[rev-vdW-DF2] CsTaI₆ [R-3]: E_form = -0.74 eV per atom
[r2SCAN+U] Sr₂CoOsO₆ [P-1]: magnetization M = 0.00 μ_B/atom
[r2SCAN] CsCl-type iron monosilicide: volume = 10.1 Å³/atom
[r2SCAN] wurtzite magnesium monoxide: volume = 11.8 Å³/atom [expt.: MgO (Fm-3m): volume 9.35 Å³/atom (300 K, diffraction)]
[HSE06] ZrIrBi [F-43m]: computed band gap = 0.98 eV
[G0W0 with spin-orbit coupling] CsRbBr2 [R-3m]: computed band gap = 7.14 eV
[r2SCAN] CaCuFe2O5 [P21/m]: maximum local magnetic moment = 3.72 μB, magnetisation μ_0M = 0.00 T, FM stabilisation energy against the most favourable competing order = -72 meV per magnetic atom
[r2SCAN] WMoTe₄ [P-6m2]: mass per unit volume = 8.10 g/cm3, energy above the convex hull of competing phases = 18 meV/atom
[DD-r2SCANH with spin-orbit coupling] wolframite-type gallium orthotantalate [P2/c]: computed band gap = 5.98 eV [expt.: band gap 4.61 eV (powder, diffuse reflectance)]
[r2SCAN+rVV10] K₂MnBr₆ [I4/m]: shear modulus μ = 6 GPa, Young modulus = 17 GPa
[r2SCAN+U fit to orders, Monte Carlo] manganic fluoride [P6/m]: Curie temperature from energy mapping = 171 K
[r2SCAN+rVV10] Rb2PtC2 [P-3m1]: shear modulus μ = 18 GPa, Young modulus = 48 GPa
[r2SCAN+rVV10] cubic rubidium hexafluorotitanate(IV): E_form = -3.56 eV per atom
[r2SCAN] FeNiSi [P6₃/mmc]: E_form = -0.35 eV per atom
[r2SCAN+rVV10] K₂PtO₂ [Immm]: E_form = -1.23 eV per atom
[r2SCAN+U] CsMnGaF6 [Imma]: magnetization M = 0.00 μ_B/atom
[r2SCAN] Ce2In4SnBi [I4/mmm]: volume = 27.0 Å³/atom
[HSE06 under pressure (with r2SCAN+rVV10's cells and pressures)] α-Hg₃S₂Cl₂ [I2₁3]: dE_g/d ln V of the lowest direct gap (HSE06) = -0.12 eV
[r2SCAN+rVV10 fit to orders, Monte Carlo] NaMn2AsTe [I41md], transition: Néel: T_N from exchange constants fitted to spin-configuration energies = 487 K
[r2SCAN] Tl₂CuBeF₆ [Cmcm]: E_form = -2.39 eV per atom
[LDA] WNiB2 [Pnma]: E_form = -0.41 eV per atom
[the free ion's multiplets] europium(III) oxyiodide [P4/nmm]: free-ion μ_eff of the f ion at 300 K = 3.1 μB
[r2SCAN] Ni₄BP [P-6]: mass per unit volume = 7.94 g/cm3, energy above the convex hull of competing phases = 10 meV/atom, cohesive energy E_c = 5.11 eV per atom, N(E_F) = 0.30 per eV per atom
[r2SCAN+U] MgCrF₆ [R-3]: E_form = -3.11 eV per atom
[r2SCAN] cadmium(II) oxalate [P2₁/c], gap: HSE06, wavelength: 589, thickness: 500: computed Kane energy E_P of the lowest direct interband transition = 0.12 eV
[r2SCAN+rVV10] WO2I2 [Pnma]: volume = 24.5 Å³/atom
[r2SCAN] KCr3S3 [P63/m]: maximum local magnetic moment = 3.05 μB, magnetisation μ_0M = 0.00 T, FM stabilisation energy against the most favourable competing order = -353 meV per magnetic atom
[r2SCAN] BaPa2O6 [P-3m1]: low-frequency dielectric constant = 20.8
[r2SCAN] LiVBeH₅ [C2/c]: E_form = -0.24 eV per atom
[r2SCAN+rVV10] CoZrSe₂I₂ [P-3m1]: magnetization M = 0.00 μ_B/atom
[r2SCAN+U] CsFe2O4 [C2]: mass per unit volume = 3.79 g/cm3
[HSE06] PbAc₂MnO₆ [P2₁/c]: computed band gap = 1.95 eV